## Cr6CoRh in P-4m2, 2 + 2 superlattice
r2SCAN results
remark: doubtful
atomic volume: 12 Å3/atom

## TiNb in Pmmn
r²SCAN+SOC results
density of states within about 0.4 eV of the Fermi energy: 1.578 states/eV per atom

## MnFeNi4GaSi in P4mm, 2 + 2 superlattice
HSEsol results
density of states within about 0.4 eV of the Fermi energy: 0.188 states/eV per atom
DOS spin polarization near EF: 26.40 %
maximum local spin moment: 3.881 μ_B

## HfZrFeNi in #38
r2SCAN results
atomic volume: 16 Å3/atom

## Ti2CoSb in #11
HSE06 results
atomic volume: 17 Å3/atom

## LiPd2 in #227
MS0 results
atomic volume: 16 Å3/atom

## ordered ScAgCuIn0.5Ga0.5 in #115, superlattice, 1/1 stacking
r2SCAN results
atomic volume: 17 Å3/atom

## MnCoZn2 in P4/mmm
LDA results
net magnetization: 1.0 μB per atom

## Ti3Zn in #221
r2SCAN results
density of states within about 0.4 eV of the Fermi energy: 1.119 states/eV per atom

## ordered ZnSi0.5Ge0.5P2 in #6, superlattice, 1/1 stacking
HSE06 results
remark: doubtful: it includes the strain energy of another functional's geometry
formation energy: -0.2 eV per atom

## Hf3Zr3CN in #149, superlattice, 2/2 stacking
PET-OMAD-S (machine-learned potential) results
formation energy: -0.8 eV per atom

## EuAuAs in P63/mmc
HSE06 results
density of states within about 0.4 eV of the Fermi energy: 0.076 states/eV per atom
DOS spin polarization near EF: 65.56 %
maximum local spin moment: 6.707 μ_B

## ordered Sc3Si0.5Ge0.5S2 in #47, superlattice, 1/1 stacking
HSE06 results
theoretical band-gap energy: 0.0 eV

## TiSeS in #115, superlattice, 2/2 stacking
r2SCAN results
density of states within about 0.4 eV of the Fermi energy: 0.200 states/eV per atom

## VMnCr in Cmmm, 1 + 1 superlattice
r2SCAN results
density of states within about 0.4 eV of the Fermi energy: 0.766 states/eV per atom

## HfCu3 in Pm-3m
PBEsol results
formation energy: 0.1 eV per atom

## Sr2Ni2Cu2SiGe in P3m1, 1 + 1 superlattice
PET-OMat-S (machine-learned potential) results
θD^el: 288.4 K

## KYbSe2 in P63/mmc
SevenNet-0 (machine-learned potential) results
remark: doubtful: it relaxed to a cell whose proportions differ from the given one's by over 8%
atomic volume: 31 Å3/atom
measured: KYbSe2 (R-3m): volume = 27.68 Å³/atom (293 K, diffraction)

## CrRu2Ga2 in #139
MACE-MPA-0 (machine-learned potential) results
shear modulus (VRH average): 80.74 GPa
Young's modulus (Voigt–Reuss–Hill average): 211.6 GPa
elastic modulus C11: 257.5 GPa
elastic modulus C12: 172.8 GPa
elastic modulus C13: 136.8 GPa
elastic modulus C33: 266.2 GPa

## Y3HfO in #221
HSE06 results
density of states within about 0.4 eV of the Fermi energy: 0.911 states/eV per atom

## CuAgC4N6 in #12, superlattice, 1/1 stacking
rev-vdW-DF2 results
remark: doubtful: it relaxed to a cell whose proportions differ from the given one's by over 8%
directionally averaged hole effective mass (harmonic mean): 1.452 m₀

## Y2Hf4C3N3 in #13, superlattice, 2/2 stacking
HSE06 results
remark: doubtful: it includes the strain energy of another functional's geometry
formation energy: -1.5 eV per atom

## ordered InSb0.25As0.5P0.25 in #6, superlattice, 2/2 stacking
PET-OMat-S (machine-learned potential) results
atomic volume: 30 Å3/atom

## MnSnNi6 in #123, superlattice, 1/1 stacking
WC results
density of states within about 0.4 eV of the Fermi energy: 1.008 states/eV per atom
DOS spin polarization near EF: 6.00 %
maximum local spin moment: 3.156 μ_B

## Ta5VPdAu in #25, superlattice, 1/1 stacking
PBEsol results
atomic volume: 17 Å3/atom

## LaPrS2Cl2 in #99, superlattice, 1/1 stacking
PBEsol results
atomic volume: 22 Å3/atom

## Rb2Al2BiAsH2 in Pm, 1 + 1 superlattice
r2SCAN results
atomic volume: 26 Å3/atom

## Nb2Co2Ga in #127
MACE-MPA-0 (machine-learned potential) results
atomic volume: 14 Å3/atom

## MoMnFeGa in #216
OFR2 results
formation energy: -0.1 eV per atom

## YTaO4 in #36
G0W0+BSE results
binding energy of the first direct exciton: 0.589 eV
optical gap (lowest bright exciton): 5.226 eV
RI at 589 nm (incl. excitons): 2.163

## HfTaSi in #46
PBEsol results
density of states within about 0.4 eV of the Fermi energy: 0.513 states/eV per atom

## ordered HfZr0.5Ti0.5CSi in #6, superlattice, 1/1 stacking
r2SCAN results
formation energy: -0.9 eV per atom